La2FeAlO6(11-20) (R-3), 8.3 Å thick layer | DFT (PBE) (remark: not the ground state) | largest spin moment on one atom: 3.720 μB
WC-type MoN (P-6m2), W substituting for Mo, 25% W | PBE+SOC | density of states within about 0.4 eV of the Fermi level: 0.565 states/eV per atom
2H-GaCuO2(10-10) (P63/mmc), 10.5 Å thick layer | HSE06+D3(BJ) | theoretical smallest direct gap: 2.505 eV [experiment: GaCuO2 (Pna21): optical gap 1.47 eV (at an unstated temperature, by diffuse reflectance, on a powder)]
GaAl5N6 (P31m), C-on-N substitution (site 2 of 3), 16.7% C substitution | DFT (PBE) | lattice constant a: 5.515 Å | lattice constant c: 5.083 Å | mean distance from the doped site to its 4 nearest neighbours: 1.982 Å | change in volume per atom: 3.126 %
NbAs(110) (I41md), 7.3 Å thick layer | DFT (PBE) | work function: 4.01 eV
Ta4CP3 (Pm-3m) | PET-OMat-S (machine-learned potential) (remark: doubtful: the cell and its end members may not have kept one structure) | energy of mixing from TaC and TaP in the Fm-3m structure: 221.9 meV/atom
LaRu2Al2B (P4/mmm), C-on-B substitution, 25% C substitution | rSCAN | density of states within about 0.4 eV of the Fermi level: 0.359 states/eV per atom
Al2GaNb3N8 (Pm) | SevenNet-l3i5 (machine-learned potential) | transverse speed of sound in a polycrystal: 2.935 km/s | elastic Debye temperature: 407.7 K
ZnCd2Hg3S3Te3 (Cm) | PET-OMat-S (machine-learned potential) | bulk modulus: 41 GPa
VGaSb (P3112), (0001) surface, 6.9 Å film | DFT (PBEsol) (remark: doubtful) | work function: 4.21 eV
CdCl2-type NiI2, free-standing 2D crystal, layer number N = 1 | DFT-LDA (remark: not the ground state) | ionization potential: 5.28 eV
Cd3ZnSe4 (Cm) | PBEsol+D3(BJ) | theoretical smallest direct gap: 0.770 eV